Computed values

Compound & Symmetry & Case & lab value & Method & Remark & Result \\
\hline
CdK2O7P2 & C2/c & S replacing O (site 3 of 4), 1 out of 14 & - & DSH & - & computed largest gap near EF 6.281 eV; computed energy gap between occupied and unoccupied states 6.281 eV \\
GeSi5 & P-6m2 & neutral O interstitial, 48-atom cell & - & HSE06 & - & computed largest gap near EF 0.848 eV; computed energy gap between occupied and unoccupied states 0.848 eV \\
CSeY2 & P63/mmc & - & - & HISS & - & computed largest gap near EF 0.832 eV; computed energy gap between occupied and unoccupied states 0.832 eV \\
H6LiNaSi & P312 & neutral Na-on-Li antisite, supercell size: 72 atoms & - & MS0 & - & computed largest gap near EF 2.994 eV; computed energy gap between occupied and unoccupied states 2.994 eV \\
LaN3Zn3 & P63/mmc & neutral La vacancy, supercell size: 42 atoms & - & HSE06 & - & computed largest gap near EF 1.748 eV; computed energy gap between occupied and unoccupied states 0.000 eV; total spin magnetic moment of the cell 1 μ_B; largest local magnetic moment (spin contribution) 0.199 μ_B \\
Cs2Hg3S8Sn2 & P-1 & Al replacing Hg (3-fold site), 1 out of 6 & - & PBEsol & - & computed largest gap near EF 1.400 eV; computed energy gap between occupied and unoccupied states 0.000 eV \\
F2O3Te2 & P-1 & - & - & optB88-vdW & - & computed largest gap near EF 3.604 eV; computed energy gap between occupied and unoccupied states 3.604 eV \\
epsilon-InSe & - & Al replacing In (site 2 of 2), 1 out of 16 & undoped InSe (P-6m2): band gap 1.31 eV (4 K, near-band-edge photoluminescence peak) & vdW-DF3-opt2 & - & computed largest gap near EF 0.237 eV; computed energy gap between occupied and unoccupied states 0.237 eV \\
Hf3TiS7Se & Cm & Lu substituting for Hf (next to 4 S and 2 Se), 1 in 9 & - & SG4 & - & computed largest gap near EF 0.420 eV; computed energy gap between occupied and unoccupied states 0.000 eV \\
Ge3O8Sn & P2/m & - & - & HSE12 & - & computed largest gap near EF 4.064 eV; computed energy gap between occupied and unoccupied states 4.064 eV \\
H8KN3 & C2221 & - & - & DD-RSH-CAM & - & computed largest gap near EF 6.216 eV; computed energy gap between occupied and unoccupied states 6.216 eV \\
thortveitite-type Ge2O7Sc2 & - & Lu replacing Sc, 1 out of 8 & - & PBE0 & - & computed largest gap near EF 6.939 eV; computed energy gap between occupied and unoccupied states 6.939 eV \\
H4INaO2 & P-1 & Se replacing I, 1 out of 6 & - & DD-RSH-CAM & doubtful & computed largest gap near EF 4.061 eV \\
GeSe2 & I-42d & Te replacing Se, 1 out of 32 & undoped GeSe2 (amorphous): optical gap 2.18 eV (298 K, Tauc gap) & HSE06 & - & computed largest gap near EF 2.487 eV; computed energy gap between occupied and unoccupied states 2.487 eV \\
As5Ga6InP2 & Cm & neutral Ga vacancy (site 1 of 6), supercell size: 28 atoms & - & HSE06 & - & computed largest gap near EF 1.058 eV; computed energy gap between occupied and unoccupied states 0.000 eV \\
AlCu2GaS2Se2 & C2 & Pd replacing Cu (site 2 of 2), 1 out of 10 & - & PBEsol & - & computed largest gap near EF 0.585 eV; computed energy gap between occupied and unoccupied states 0.000 eV \\